Simulation summary

GeSi<sub>2</sub> (I4<sub>1</sub>/amd) | DFT (LDA) | theoretical electronic band gap 0.37 eV
Hf<sub>2</sub>Ir (I4/mmm) | DFT-PBEsol | N(E) within ~0.2 eV of E<sub>F</sub> 0.643 states/eV per atom | Fermi velocity averaged over the Fermi surface 4.044 10⁵ m/s | shear modulus (VRH average) 60.07 GPa | aggregate Young's modulus Y (VRH) 161.7 GPa | elastic stiffness constant C<sub>11</sub> 221.2 GPa | elastic stiffness constant C<sub>12</sub> 172.5 GPa
Ti<sub>2</sub>HfBi (P4/mmm), on the lattice of Ti2TaBi | DFT-r2SCAN | lowest ω<sub>opt</sub>(Γ) (< 0 if imaginary) 108.7 cm^-1
CuRh<sub>2</sub>Al<sub>4</sub> (Cmmm) | DFT-r2SCAN | cell volume per atom 14.5 Å³/atom
PbSi<sub>5</sub>C<sub>6</sub> (C222) | GFN1-xTB (tight binding) | compression modulus 189 GPa
Sr<sub>6</sub>PbO<sub>8</sub> (Fm-3m) | DFT-PBEsol (remark: without LO-TO splitting) | top zone-centre optical mode 444 cm^-1
PtAu (R-3m) | DFT-r2SCAN | volumetric mass density 19.97 g cm⁻³ | ⟨d<sub>NN</sub>⟩ 2.828 Å | lattice parameter along the a axis 2.828 Å | lattice constant c 14.12 Å | avg. NN distance at the Au site (12 neighbors) 2.846 Å
Mg<sub>3</sub>ZnTi<sub>2</sub>O<sub>8</sub> (R-3m) | DFT-HSE06 | theoretical minimum vertical band gap 5.665 eV
CaSO4 (I41/amd) | PET-OMAD-S (machine-learned potential) | cell volume per atom 12.3 Å³/atom; vs measured: CaSO4 (Cmcm): volume = 12.72 Å³/atom (diffraction)
rutile NbO<sub>2</sub>, at 2.5 GPa | BLYP | N(E) within ~0.2 eV of E<sub>F</sub> 0.583 states/eV per atom
AgMnInTe3 (P1) | PET-OMat-S (machine-learned potential) | compression modulus 36 GPa
InGa<sub>3</sub>P<sub>4</sub> (P3m1), -3.6% biaxial strain in the (10-10) plane | DFT-r2SCAN | cell volume per atom 20.5 Å³/atom